DFT results

Rb₂SrCd₂S₄ (space group C2/m), ε_biax = +1% in the (001) plane by HSE06 hybrid DFT -> calculated energy band gap 2.7 eV
InAl₃PSb₃ (space group R3m) by r2SCAN+SOC -> volume per atom 28 Å3/atom
YPd₆Al (space group P4/mmm) by DFT (PBEsol) -> volume per atom 15 Å3/atom
Ga₅AsSb₄ (space group Cm) by DFT (PBEsol) -> Debye temperature from elastic constants 266.0 K
PbSn₂ZnTe₄ (space group C2/m), in the CdSn₂ZnTe₄ lattice by PET-MAD-S 1.6 (machine-learned potential) (remark: without LO-TO splitting) -> highest Γ-point phonon frequency 129 cm^-1
AgGa2AsS2 (space group I-4m2), at 1 GPa by HSE06 hybrid DFT (remark: without LO-TO splitting) -> highest Γ-point phonon frequency 352 cm^-1
LaRuIn5 (space group P4/mmm) by r2SCAN meta-GGA -> phonon contribution to the basal-plane electrical resistivity at 300 K 18.33 μΩ cm, phonon-induced electrical resistivity in the c direction at 300 K 22.15 μΩ cm, electron-phonon coupling constant λ 0.299, 300 K electron mean free path 9.634 nm
AgAuAl2S4 (space group I-4) by HSE06 hybrid DFT (remark: doubtful: the cell and its end members may not have kept one structure) -> energy of mixing ΔE_mix (reference states: AgAlS₂ and AuAlS₂, both in space group I-42d) -0.395 meV/atom
HfTiSn₂C₄ (space group P3m1), (11-20) in-plane biaxial strain of -3%, no out-of-plane cell relaxation by DD-RSH-CAM+SOC -> calculated energy band gap 1.8 eV
Mg₆PdIn₂ (space group P-62m) by vdW-DF-cx -> volume per atom 21 Å3/atom
LiBrF₆ (space group R-3m) by rSCAN (remark: doubtful: it includes the strain energy of another functional's geometry) -> formation energy from the elements -1.4 eV atom⁻¹
Ca2In2O5 (space group I-42m) by r2SCAN+D4 -> calculated energy band gap 1.9 eV
AgF2 (space group P21/c), -0.5% biaxial strain in the (001) plane by HSE06 hybrid DFT -> volume per atom 16 Å3/atom [experimental value: unstrained AgF2 (Pbca): volume 13.80 Å³/atom (diffraction)]
Sc₂Cu₃Zn (space group P-3m1) by HSE06 hybrid DFT -> B0 92 GPa
Hf₂NbIrO₈ (space group Cmm2) by HSEsol -> calculated direct gap Eg,dir 2.068 eV
TiSiO4 (space group Pmc21) by MACE-MPA-0+D3(BJ) (machine-learned potential) (remark: without LO-TO splitting) -> highest Γ-point phonon frequency 1082 cm^-1
AgAuS₂ (space group C2/m), -1% strain applied along the [100] axis by PBEsol+D3 -> density of states N(E) averaged over approximately EF ± 0.2 eV 0.136 states/eV per atom
Nb₂Cr (space group I4/mcm) by MACE-MPA-0 (machine-learned potential) -> volume per atom 16 Å3/atom
RbScO2 (space group P63/mmc), at 3 GPa by MS-B86bl -> calculated energy band gap 4.0 eV
CdZn₂S₂Se (space group C222), (001) in-plane biaxial strain of +1.5%, no out-of-plane cell relaxation by HISS -> calculated energy band gap 2.3 eV
LaCd₃Al₂ (space group P6/mmm) by DFT (PBEsol) -> density of states N(E) averaged over approximately EF ± 0.2 eV 0.549 states/eV per atom, Hill-averaged shear modulus GH 32.86 GPa, Hill Young's modulus EH 84.63 GPa, C11 105.8 GPa, C12 45.39 GPa, C13 43.10 GPa
RbMgAgTe₂ (space group I-4m2) by PET-OMAD-S+D3(BJ) (machine-learned potential) -> C44 12.64 GPa, νH 0.282, longitudinal wave speed cL in a polycrystal 2.995 km/s, polycrystalline transverse sound velocity 1.649 km/s, Debye temperature from elastic constants 179.4 K
Pt₂CuIn (space group Fm-3m) by HSE06 hybrid DFT -> volume per atom 16 Å3/atom
RbKBr₂ (space group Fm-3m) by r2SCAN meta-GGA (remark: without LO-TO splitting) -> highest Γ-point phonon frequency 88 cm^-1